[PBEsol0] Sc₄AlGaN₆ (space group C2/m, #12), +2.4% biaxial (001) strain at constant perpendicular cell length: computed band-gap energy = 2.40 eV
[r2SCAN+rVV10] tungstenite (tungsten disulphide) (space group P6₃/mmc, #194): computed band-gap energy = 1.13 eV [experimental value: band gap 1.4 eV (2H, bulk, indirect)]
[B3LYP] Si₅Ge₃ (space group P4̄3m, #215), (110)-plane biaxial strain: -3%: computed band-gap energy = 1.09 eV
[GGA-PBE] ZrTiGe₂ (space group Amm2, #38), -1.5% [100] uniaxial strain: computed band-gap energy = 0.00 eV
[GGA-PBE] MnFe₃ (space group Pm3̄m, #221), +1.5% biaxial (001) strain at constant perpendicular cell length (remark: doubtful): computed band-gap energy = 0.00 eV
[GGA-PBEsol] In₄GaAlAs₆ (space group Cm, #8), lattice fixed to that of In₄GaAlP₆: computed band-gap energy = 0.57 eV
[GW (G0W0@LDA)] wurtzite magnesium telluride (space group P6₃mc, #186), at a pressure of 3 GPa: computed band-gap energy = 3.80 eV [experimental value: MgTe (β, wurtzite, P63mc) at ambient pressure: band gap 3.49 eV (direct)]
[PBE+D3(BJ)] NbWO4 (space group Cm): computed band-gap energy = 0.00 eV
[PBE+D3] Se (elemental selenium) (space group P3₁21, #152), (0001)-plane biaxial strain: -1.5%: computed band-gap energy = 0.45 eV [experimental value: unstrained Se (P3121): band gap 1.85 eV (300 K)]
[GGA-PBEsol] LaYO₃ (lanthanum yttriate) (space group R3c, #161) (remark: doubtful): computed band-gap energy = 4.17 eV
[GGA-PBEsol] ScVAlAs (space group Pm, #6), +2.25% shear, axes [100] and [010]: computed band-gap energy = 0.00 eV
[HSE06@PBE] La₂YAl₃O₉ (space group Cmmm, #65): computed band-gap energy = 4.94 eV
[HSE06@PBE] Na₂SrSnO₄ (space group P6̄m2, #187), uniaxially strained by +1.6% along [0001], zero transverse strain: computed band-gap energy = 1.76 eV
[AM05] CoRuSi₄ (space group P4/mmm, #123): computed band-gap energy = 0.00 eV
[GGA-PBE] Re3S5Se, sheet, on the lattice of W3S5Se: computed band-gap energy = 0.00 eV
[DFT-LDA] GaAlN2 (space group P3m1): computed band-gap energy = 2.61 eV
[HSE06@PBE] LiBO₂ (lithium metaborate) (space group I4̄2d, #122), uniaxially strained by -1.5% along [001], zero transverse strain: computed band-gap energy = 9.27 eV [experimental value: unstrained LiBO2 (P21/c): optical gap 7.56 eV (vacuum-UV transmission cutoff)]
[HSE06@PBE] Mg₂N₂O₇ (space group C2/m, #12): computed band-gap energy = 1.78 eV
[GGA-PBE] ReMoS₂Se₂ (space group P6̄m2, #187): computed band-gap energy = 0.00 eV
[r2SCAN+D3(BJ)-ATM+SOC] ZrTaNbVC₄ (space group R3m, #160): computed band-gap energy = 0.00 eV
[rVV10] Al₂NP (space group R3m, #160): computed band-gap energy = 0.00 eV
[GW (G0W0@PBE)] hexagonal lanthanum(III) oxide (space group P3̄m1, #164): computed band-gap energy = 5.45 eV [experimental value: band gap 6.0 eV (approximate)]
[LAK] LaTaN₂F₂ (space group Cmc2₁, #36), +2.25% shear, axes [001] and [010]: computed band-gap energy = 2.90 eV
[HSE] GeSnCSe (space group R3m, #160), at a pressure of 2 GPa: computed band-gap energy = 0.00 eV